InMo$_{3}$Se$_{3}$ (P6$_{3}$/m, No. 176)
functional: r²SCAN+rVV10
V/N: 21.9 Å³/atom

NeArAs$_{4}$O$_{6}$ (P6/mmm, No. 191)
functional: vdW-DF3-opt2
V/N: 19.6 Å³/atom

RuAl3 (P42/mnm)
functional: r2SCAN meta-GGA
V/N: 17.3 Å³/atom

RhCu$_{2}$Be$_{2}$ (I4/mmm, No. 139)
functional: r2SCAN meta-GGA
V/N: 10.4 Å³/atom

BaLaPt (Cmcm, No. 63)
functional: DFT (PBE)
V/N: 37.2 Å³/atom

La2MgPd2 (P4/mbm)
functional: r2SCAN meta-GGA
V/N: 25.1 Å³/atom

ZrTe$_{5}$ (Cmcm, No. 63)
functional: DFT (PBE)
V/N: 37.3 Å³/atom

Sc$_{3}$InO (Pm-3m, No. 221)
functional: r2SCAN meta-GGA
V/N: 17.4 Å³/atom

LuSbO$_{4}$ (I-4m2, No. 119)
functional: r²SCAN+rVV10
V/N: 14.2 Å³/atom

NdNi2Sn2 (I4/mmm)
functional: r2SCAN meta-GGA
V/N: 20.2 Å³/atom
experiment: volume = 19.69 Å³/atom (diffraction)

Sr$_{3}$Rh$_{4}$Pb$_{4}$ (I4/mmm, No. 139)
functional: DFT (PBE)
V/N: 26.3 Å³/atom

BaSi (Pnma, No. 62)
functional: r2SCAN meta-GGA
V/N: 31.3 Å³/atom
experiment: BaSi (Cmcm): volume = 30.97 Å³/atom (diffraction)

RbLuO2 (R-3m)
functional: r2SCAN meta-GGA
V/N: 16.4 Å³/atom
experiment: volume = 15.98 Å³/atom (diffraction)

Li$_{11}$Ta$_{3}$O$_{12}$F$_{2}$ (P1, No. 1)
functional: r²SCAN+rVV10
V/N: 9.0 Å³/atom

Ba$_{4}$CuGaSi$_{2}$ (Cm, No. 8)
functional: r2SCAN meta-GGA
V/N: 32.5 Å³/atom

CsRb3F4 (Pm-3m)
functional: r2SCAN meta-GGA
V/N: 23.7 Å³/atom

rhombohedral CdUO$_{4}$
functional: r²SCAN+rVV10
V/N: 12.4 Å³/atom
experiment: CdUO4 (Cmmm): volume = 14.09 Å³/atom (diffraction)

BaMgSbF (P4/nmm)
functional: r²SCAN+rVV10
V/N: 25.6 Å³/atom

PtGaSi (F-43m, No. 216)
functional: r2SCAN meta-GGA
V/N: 16.6 Å³/atom

BiRhO$_{3}$ (R-3, No. 148)
functional: r2SCAN meta-GGA
V/N: 15.2 Å³/atom

Zr2WTc (Fm-3m)
functional: r²SCAN+rVV10
V/N: 18.0 Å³/atom

HfGeSe (P4/nmm, No. 129)
functional: r2SCAN meta-GGA
V/N: 18.8 Å³/atom
experiment: volume = 18.61 Å³/atom (diffraction)

CaPr$_{2}$Pt$_{2}$ (R-3, No. 148)
functional: r2SCAN meta-GGA
V/N: 26.3 Å³/atom

cesium scandium fluoride (CsScF3) (R-3m)
functional: r²SCAN+rVV10
V/N: 16.6 Å³/atom